Computed values

Cl6CsRb2Tl (R3) was studied in r²SCAN, where its conduction-band effective mass equals 1.21 m0.
Within HSE, Ba2Pt (R-3m) is found to have a computed band gap of 0.00 eV.
CsH2IS (Pmma) was studied in PET-OMat-S (machine-learned potential) (remark: doubtful: it relaxed to a cell whose proportions differ from the given one's by over 8%), where its bulk modulus equals 6 GPa.
ZnSiO3 (zinc metasilicate) (R3c) was studied in rigid-ion Morse (force field), where its V/N equals 8.9 Å³ per atom. In the lab, ZnSiO3 (C2/c) shows a volume of 11.05 Å³/atom (diffraction).
Within r²SCAN, Ga3In3P4Sb2 (Cm) is found to have an avg. distance from P to its 4 NNs of 2.482 angstrom and an avg. distance from Sb to its 4 NNs of 2.716 angstrom.
N2OTi2 (I4/mmm) (fixed Hf2N2O cell) was studied in HSE, where its computed minimum direct energy gap equals 2.155 eV.
Within r²SCAN, Al3GaIn2P6 (P1) is found to have an average high-frequency dielectric constant of 8.370 and a n∞ (orientational average) of 2.893.
Na2InGaTe4 (I-42m) was studied in HSE, where its formation energy equals -0.68 eV/atom.
Within LDA, BrI2La (Cmcm) (+3% biaxial strain parallel to (010)) is found to have a computed minimum direct energy gap of 2.475 eV.
Within GGA-PBEsol, O6Pt2Zr (P-31m) is found to have a conduction-band effective mass of 0.78 m0.
ordered Mg0.75Zn0.25Pt (I4/mmm) was studied in r²SCAN, where its formation energy equals -0.85 eV/atom.
Within r2SCAN+D3(BJ), BeSeTe4Zn4 (Imm2) (+1.5% biaxial strain parallel to (100), zero out-of-plane strain) is found to have a computed band gap of 1.76 eV.
Within SevenNet-l3i5 (machine-learned potential), rock-salt indium nitride (Fm-3m) ([110] axis strained uniaxially by +1.5%) is found to have a lowest zone-center optical phonon frequency (negative if imaginary) of 234.5 cm-1.
Within MS-B86bl, AuO (P42/mmc) is found to have a computed band gap of 0.00 eV.
Ca2Cl8GeSn (P-1) was studied in HSE (remark: doubtful: it includes the strain energy of another functional's geometry), where its energy of mixing ΔE_mix (reference states: CaSnCl4 and CaGeCl4, both in space group C2/m) equals 2.570 meV per atom.
Within HSE, Mg4PAsI2 (P2/m) (remark: doubtful) is found to have a conduction-band effective mass of 0.26 m0.
NY2 (R-3m) was studied in r²SCAN, where its ρ equals 5.061 g/cm3, its average nearest-neighbor distance ⟨dNN⟩ equals 2.425 angstrom, its a-axis lattice constant equals 3.510 angstrom, its c-axis length equals 17.69 angstrom and its Y-site bond length averaged over the 3 nearest neighbours equals 2.425 angstrom.
Within MACE-MPA-0 (machine-learned potential), Zn2SeTe (P3m1) is found to have a G_Hill of 20.91 GPa, a Young's modulus E in the Hill approximation of 54.81 GPa, an elastic tensor component C11 of 77.55 GPa, an elastic tensor component C12 of 38.41 GPa, an elastic tensor component C13 of 26.90 GPa and an elastic tensor component C33 of 94.26 GPa.
Within BEEF-vdW, MnTi2Tl (P4/mmm) is found to have a V/N of 16.9 Å³ per atom.
Ge4SnTe5 (Immm) was studied in HSE, where its computed band gap equals 0.29 eV.
ordered ScTe0.5Se1.5 (P1) (-4.5% biaxial strain parallel to (010)) was studied in r²SCAN, where its first-shell Se bond distance (max.) equals 2.779 angstrom and its perpendicular strain ε⊥ along the (010) normal equals 3.522 %.
Within vdW-DF2, Cs3HO4S (P-43m) is found to have a directionally averaged hole effective mass (harmonic mean) of 0.615 m0, a G_Hill of 13.42 GPa, a Young's modulus E in the Hill approximation of 34.85 GPa, an elastic tensor component C11 of 45.97 GPa and an elastic tensor component C12 of 20.16 GPa.
Within HSE, Al4CuIr (C2/m) is found to have a computed band gap of 0.00 eV.
CoFeGaV (F-43m) (-0.8% biaxial strain parallel to (001)) was studied in PBEsol+SOC, where its net magnetic moment μ equals 0.24 μB per atom.
ordered Cd0.75Hg0.25Te (Pmm2) was studied in HSE, where its formation energy equals -0.52 eV/atom.
Within HSE, Cd4Sr (I4/mmm) is found to have a lowest zone-center optical phonon frequency (negative if imaginary) of 51.66 cm-1.
AgGa2KS4 (I-42m) was studied in r²SCAN, where its εs equals 8.6.
AlSc2Ga2N5 (R-3m) was studied in GGA-PBEsol, where its bulk modulus equals 225 GPa.
IrMoV2 (Fm-3m) was studied in optB86b-vdW, where its V/N equals 13.9 Å³ per atom.
Within HSE06+D3, Cl3Te (Cm) (at p = 6 GPa) is found to have a V/N of 23.8 Å³ per atom.
Pt2S3Se3Ti (P3m1) (-4.5% biaxial strain parallel to (0001)) was studied in HSE06+D3(BJ) (remark: doubtful), where its computed minimum direct energy gap equals 0.771 eV.
B19′ NiTi was studied in GGA-PBEsol, where its a-axis lattice constant equals 2.883 angstrom, its lattice parameter b equals 3.969 angstrom, its c-axis length equals 4.858 angstrom, its ρ equals 6.659 g/cm3, its average nearest-neighbor distance ⟨dNN⟩ equals 2.511 angstrom and its lattice angle β of the conventional cell equals 107.0 deg. When NiTi (P21/m) is measured, a = 2.885, b = 4.12, c = 4.622 Å (powder, X-ray diffraction, on the paper's own axes) and the density is 6.45 g/cm³ (low-temperature phase, Nitinol, near-equiatomic).